Simulation summary

[PBEsol] As2Nb3P2Ta [Cm, No. 8] (remark: doubtful: it includes the strain energy of another functional's geometry): formation energy = -0.89 eV/atom
[PET-OMAD-S (machine-learned potential)] MoS2, sheet, +0.8% uniaxial strain in its plane, at right angles to a shortest lattice vector (remark: without LO-TO splitting): highest zone-center phonon frequency = 461 cm-1
[CHGNet 0.3.0 (machine-learned potential)] Mo2SSe3, sheet: mean in-plane Young's modulus of the sheet = 84.51 N/m
[PET-MAD-S 1.6 (machine-learned potential)] ZrTaNb2N4 [P-6m2]: volume = 11.0 Å³/atom
[r2SCAN] CdS4Y2 thiospinel, at 0.5 GPa: lattice constant a = 11.22 Å, density = 3.933 g/cm³, mean distance to the nearest neighbour = 2.610 Å, shortest distance from Y to its first shell of neighbours = 2.732 Å, longest distance from Y to its first shell of neighbours = 2.732 Å, change in volume = -0.708 %; vs experiment: CdS4Y2 (spinel, Fd-3m) at ambient pressure: a = 11.172 Å, density = 3.94 g/cm³ (calculated from X-ray cell)
[LDA] CuPt-ordered InGaP2 [R3m], +2% biaxial strain in the (0001) plane: lowest optical phonon at the zone centre (negative if imaginary) = 63.74 cm⁻¹
[rigid-ion Morse (force field)] BaO6SrTiZr [F-43m, No. 216], -1% biaxial strain in the (001) plane: volume = 13.3 Å³/atom
[rVV10] S2Te2WZr [P-6m2, No. 187]: density of states within about 0.2 eV of the Fermi level = 0.596 states/eV per atom, shear modulus (Hill average) = 10.75 GPa, Young's modulus (Hill average) = 29.77 GPa, elastic constant C11 = 80.13 GPa, elastic constant C12 = 70.45 GPa, elastic constant C13 = 16.47 GPa
[PBEsol] perovskite BaO3Sn, +3% biaxial strain in the (111) plane (remark: doubtful: the gap is so narrow that the bands may be crossed or inverted): computed band gap = 0.11 eV; vs experiment: unstrained BaO3Sn (Pm-3m): band gap = 3.0 eV
[rev-vdW-DF2] C3Ge [P-4m2, No. 115]: shear modulus (Hill average) = 226.9 GPa, Young's modulus (Hill average) = 521.4 GPa, elastic constant C11 = 555.9 GPa, elastic constant C12 = 32.02 GPa, elastic constant C13 = 118.2 GPa
[PBEsol] BiI6InK2 [Fm-3m, No. 225]: formation energy = -0.99 eV/atom
[rev-vdW-DF2] Br2Pb [P63mc, No. 186] (remark: without LO-TO splitting): highest zone-center phonon frequency = 143 cm-1
[PET-MAD-S 1.6 (machine-learned potential)] LaSc3 [Fm-3m, No. 225] (remark: without LO-TO splitting): highest zone-center phonon frequency = 169 cm-1
[PBE] PdSeTe [C2/m, No. 12], +0.75% uniaxial strain along [010]: density of states within about 0.2 eV of the Fermi level = 0.459 states/eV per atom, energy relative to the unstrained cell = 0.297 meV/atom, uniaxial stress, positive in tension = 0.562 GPa
[PBE+U] Sr2Fe2Zn5F18 [P-1]: formation energy = -2.94 eV/atom
[PBEsol] Li2BaSrH6 [P4/mmm]: formation energy = -0.56 eV/atom
[PBE] LiNaNb2O6 [R3, No. 146]: lattice constant a = 5.401 Å, lattice constant c = 14.02 Å, density = 4.385 g/cm³, mean distance to the nearest neighbour = 1.961 Å, shortest distance from Na to its first shell of neighbours = 2.336 Å, longest distance from Na to its first shell of neighbours = 2.524 Å
[r2SCAN] O3TlY [R32, No. 155]: bulk modulus = 141 GPa
[CHGNet 0.3.0+D3(BJ) (machine-learned potential)] β-N4Si3, -0.5% uniaxial strain along [0001]: volume = 10.4 Å³/atom; vs experiment: unstrained N4Si3 (P63/m): volume = 10.39 Å³/atom (200 K, diffraction)
[r2SCAN] HfSi8Ti7 [Pm, No. 6], -0.5% uniaxial strain along [010]: longest distance from Hf to its first shell of neighbours = 2.826 Å, mean transverse strain = 0.155 %
[PBE] Ba3CaCl8 [Pm-3m, No. 221]: hole mass (harmonic mean over directions) = 1.201 m_e, shear modulus (Hill average) = 9.63 GPa, Young's modulus (Hill average) = 26.19 GPa, elastic constant C11 = 57.88 GPa, elastic constant C12 = 18.05 GPa
[MACE-MPA-0 (machine-learned potential)] epsilon-NTi2 [P42/mnm, No. 136], +3% uniaxial strain along [100], other dimensions held: energy relative to the unstrained cell = 9.606 meV/atom, uniaxial stress, positive in tension = 8.017 GPa
[PBE+D3(BJ)] Hf2S2SeTe [P3m1, No. 156]: formation energy = -1.20 eV/atom
[PBEsol] Br2Ni, sheet: lowest optical phonon at the zone centre (negative if imaginary) = 107.6 cm⁻¹